Simulation summary

Within PET-MAD-S 1.6 (machine-learned potential), ZnLiPTe4 (I-4) is found to have a bulk modulus of 22 GPa.
AsIn$_2$P (P3m1) was studied in PBEsol+D3(BJ), where its elastic constant C33 equals 125.3 GPa, its elastic constant C44 equals 23.48 GPa, its Poisson's ratio (Hill average) equals 0.310, its Vickers hardness (empirical estimate) equals 4.359 GPa, its longitudinal speed of sound in a polycrystal equals 4.453 km/s and its transverse speed of sound in a polycrystal equals 2.336 km/s.
AlGaN$_2$ (P3m1) (biaxial ε$_∥$ = +3%, (0001) plane) was studied in PBE+D3(BJ), where its computed band gap equals 2.5 eV.
Within r²SCAN, antiperovskite AlCGd$_3$ (+1% biaxial strain in (001), no Poisson relaxation) is found to have a magnetic moment of 4.3 μB per atom.
Within WC, O$_6$PbSrTi$_2$ (P4mm) (ε_[110] = +3%, uniaxial) is found to have a computed band gap of 1.8 eV. As measured, Pb0.5Sr0.5TiO3 (alloy) has an optical gap of 3.55 eV (film).
Within rev-vdW-DF2, Ge$_2$SSe (Pmn2$_1$) is found to have an electron effective mass of 0.28 electron masses.
Within LDA, Co$_2$MgO$_3$ (Imm2) (remark: not the ground state) is found to have a magnetic moment of 1.0 μB per atom.
Within PET-OMat-S (machine-learned potential), tetragonal perovskite O$_3$RuSr (I4/mcm) (ε_[100] = +0.75%, uniaxial) is found to have a volume of 12 Å³ per atom. Experiment gives unstrained O3RuSr (Pnma) a volume of 12.08 Å³/atom (diffraction).
Within GLLB-SC, O$_2$PbZn (P4mm) (ε_[100] = -3%, uniaxial) is found to have an electron effective mass of 0.39 electron masses.
LuNaS$_2$ (R$\bar{3}$m) was studied in PBEsol+D3, where its hole mass (harmonic mean over directions) equals 0.466 m_e.
Within r2SCAN+rVV10, O$_5$Ta$_2$ (Pmm2) is found to have a hole mass (harmonic mean over directions) of 1.800 m_e.
Within PBEsol, SiO2 (I41/amd) (+4.5% biaxial strain in the (100) plane, other dimensions held) is found to have a mean distance to the nearest neighbour of 1.785 Å, a shortest distance from Si to its first shell of neighbours of 1.777 Å and a longest distance from Si to its first shell of neighbours of 1.872 Å.